Pb5SnO8 in P-1, #2 was studied in mBJ (remark: doubtful), where its m_h* (harmonic average over directions) equals 2.194 m0.

Within PET-OMat-S (machine-learned potential), PtPdMn2Te8 in C2/m, #12 is found to have a mean atomic volume of 25.8 A^3/atom.

Within MACE-MPA-0 (machine-learned potential), AgCu5 in P4/mmm is found to have a K_0 of 120 GPa.

Al2Fe3Ti in P4/mmm, #123 was studied in PBEsol+DMFT, where its largest screened d-shell local moment in the paramagnetic phase equals 0.797 μ_B and its max. instantaneous d moment equals 1.804 μ_B.

O on the F site (5-fold site) in K2ZrF6 (potassium fluorozirconate) in C2/c, #15 (1 out of 24) was studied in HSE06, where its a equals 6.614 Å, its b-axis lattice constant equals 11.57 Å, its cell parameter along the c axis equals 7.003 Å, its mean distance between the dopant and the closest atom equals 2.088 Å and its atomic volume change ΔΩ/Ω_0 equals 0.554 %.

Within PBEsol, LaSbO4 (lanthanum orthoantimonate) in C2/c, #15 is found to have a computed electronic band gap of 2.34 eV.

Within r²SCAN+SOC, a neutral Ti-on-Al antisite in AlTi5Sb2 in C2/c, #15 (supercell size: 32 atoms, reference: pure elements) (remark: doubtful: it includes the strain energy of another functional's geometry) is found to have a defect formation energy of 2.02 eV.

Within PBEsol, a (101)-oriented surface of In2Pt in I4/mcm, #140 (t_film = 6.4 Å) is found to have a WF of 4.40 eV.

MgCdHg3Te5 in Cm was studied in r2SCAN, where its a equals 8.030 Å, its b-axis lattice constant equals 4.637 Å and its cell parameter along the c axis equals 19.04 Å.

CrLa3BeS7 in P63, #173 was studied in HSE06 (remark: not the ground state), where its a equals 10.12 Å and its cell parameter along the c axis equals 6.049 Å.

Within r2SCAN, a (101)-oriented surface of Y2Ba3O6 in I4/mmm, #139 (t_film = 4.3 Å) is found to have a γ_surf of 0.69 J m⁻².

A (10-10)-oriented surface of AlAu2Hf in P63/mmc, #194 (t_film = 3.8 Å) was studied in r2SCAN, where its density of states within about 0.2 eV of the Fermi energy equals 1.071 states/eV per atom.

Within PBEsol, TiHfB4 in I-4m2, #119 is found to have a K_0 of 265 GPa.

LaBS3 in P21/m, #11 was studied in HSE06, where its E_f equals -1.43 eV per atom.

Bi3Sr2Ba2LiO12 in Fmmm, #69 was studied in optB88-vdW, where its computed electronic band gap equals 0.53 eV.

Within r2SCAN, Hf on the Zr site in Zr2Mg in C2/m, #12 (1 out of 24) is found to have an energy of substitution of 0.02 eV.

Within PBEsol, a film with its surfaces parallel to the (110) planes of CdLu (approximately 13 Å thick, with Hg on the outermost Cd sites) is found to have a density of states within about 0.2 eV of the Fermi energy of 0.752 states/eV per atom.

Ti substituting for V (site 1 of 3) in V5Rh4Pd in P4/mmm (10% Ti) was studied in PBEsol, where its density of states within about 0.4 eV of the Fermi energy equals 1.090 states/eV per atom.

Ti on the vanadium site (site 4 of 7) in WV15 in Cmmm, #65 (with 3.33% titanium) was studied in r2SCAN, where its density of states within about 0.4 eV of the Fermi energy equals 1.532 states/eV per atom.

InZn2Rh8Sc4Ge in C2/m, #12 was studied in PBEsol, where its K_0 equals 177 GPa.

As measured, PbO (P4/nmm) has a band gap of 1.94 eV (an indirect gap, at 300 K, by optical absorption, on a single crystal). Ir substituting for Pb in alpha-PbO in P4/nmm (1 in 16) was studied in GW (G₀W₀@HSE06), where its computed widest gap in the density of states around E_F equals 0.681 eV and its computed HOMO-LUMO energy gap ΔE_HL equals 0.681 eV.

Rb2I2Cl11F in P1 (middle pair) was studied in PBEsol, where its minimum F–F separation equals 4.341 Å.

A neutral Ga-on-Ir antisite (site 1 of 3) in Al4GaIr5 in P4/mmm, #123 (40-atom supercell) was studied in rMS-RPBEl, where its density of states within about 0.4 eV of the Fermi energy equals 0.375 states/eV per atom.

Ta on the Y site in ThSi2-type yttrium disilicide in I41/amd, #141 (with 5.56% tantalum) was studied in HSE06, where its density of states within about 0.4 eV of the Fermi energy equals 0.367 states/eV per atom.

Be on the As site in Sb2AsS2 in C2/m, #12 (1 out of 6) was studied in r²SCAN+D3(BJ), where its energy of substitution equals 1.74 eV.

Within SevenNet-0+D3(BJ) (machine-learned potential), Y2SiGeO7 in P43 is found to have a mean atomic volume of 12.8 A^3/atom.

A (11-20)-oriented surface of ZrTi2CrN4 in R3m, #160 (t_film = 4.6 Å) was studied in PBEsol, where its γ_surf equals 2.83 J m⁻².

Within PBEsol, a (001)-oriented surface of PtSeTe in P21/m, #11 (t_film = 13.6 Å) (remark: doubtful) is found to have a density of states within about 0.2 eV of the Fermi energy of 0.367 states/eV per atom.

A neutral vacant Sr site in TaTiSr2O6 in Fm-3m, #225 (supercell size: 30 atoms, reference: pure elements) was studied in BEEF-vdW (remark: doubtful: it includes the strain energy of another functional's geometry), where its defect formation energy equals 2.61 eV.

Ni3CoTi4 in Amm2, #38 was studied in r2SCAN, where its theoretical density equals 6.651 g/cm³, its average distance from each atom to its closest neighbor equals 2.515 Å, its a equals 4.069 Å, its b-axis lattice constant equals 2.829 Å, its cell parameter along the c axis equals 18.50 Å and its mean separation ⟨d⟩ between cobalt and its 11 closest neighbors equals 2.630 Å.

A neutral vacant Au site in InAu in P21/m, #11 (Au-rich case, periodic cell with 24 atoms) was studied in HSE06 (remark: doubtful: it includes the strain energy of another functional's geometry), where its defect formation energy equals 0.87 eV.

Within HSE12s, a film with its surfaces parallel to the (10-10) planes of NiCo5Fe6 (approximately 10 Å thick, {211} in cubic notation) is found to have a net magnetic moment μ of 2.53 μ_B/atom.